DFT results

r2SCAN+rVV10 gives monoclinic Ag2HgSnTe2S2 in C2 a magnetic moment per atom of 0.0 Bohr magnetons per atom.
r2SCAN+DMFT at 600 K with a fixed double counting, paramagnetic, from the conductivity under 0.5 eV predicts that triclinic Fe7Co4Ga in P-1 has a plasma energy from the DMFT conductivity integrated up to 0.5 eV of 4.88 eV.
DFT (r2SCAN) gives A15 V3Au a magnetic moment per atom of 0.0 Bohr magnetons per atom.
hybrid DFT (HSE06) predicts that antifluorite Rb2O has a calculated energy band gap of 2.7 eV.
DFT (r2SCAN) gives a rhombohedral SrLaTa2O3N3(02-21) slab in R32 a surface formation energy of 1.4 J/m^2.
r2SCAN+rVV10 predicts that As2S5 in Fdd2 has a calculated energy band gap of 2.3 eV. In the lab, As2S5 (amorphous) shows an optical gap of 2.2 eV (optical absorption edge).
DFT (r2SCAN) predicts that tetragonal YPd7As2 in I4/mmm has a r2SCAN electron-phonon resistivity at 300 K in the lowest-resistivity direction, including any SOC correction of 24.95 μΩ·cm.
hybrid DFT (HSE06) predicts that orthorhombic Co2Se2ICl in Pmm2 has a calculated direct band gap of 0.49 eV.
DFT (r2SCAN) predicts that rhombohedral Rb4CdBr6 in R-3c has a ΔHf of -1.8 eV/atom. In the lab, Rb4CdBr6 (R-3c) shows a formation enthalpy of -1920 kJ/mol, or -1.81 eV per atom (by solution calorimetry).
phonons alone in r2SCAN, at 300 K gives orthorhombic NbMoB3 in Cmcm a r2SCAN electron mean free path at 300 K, including any spin-orbit correction of 5.8 nm and a ρph(300 K) from r2SCAN with any SOC correction of 19.96 μΩ·cm.
r2SCAN with independent particles and HSE06's gap, where absorption reaches 1 per μm gives MgGa2SnAs4 in I-42m (gap: HSE06, wavelength: 589, thickness: 500) an E(α = 1 μm⁻¹) of 1.30 eV.
hybrid DFT (HSE06) gives hexagonal KLi2P in P6/mmm a calculated direct band gap of 0.54 eV, a volumetric mass density of 1.33 g cm⁻³ and an energy relative to the most stable decomposition products of 65 meV atom⁻¹.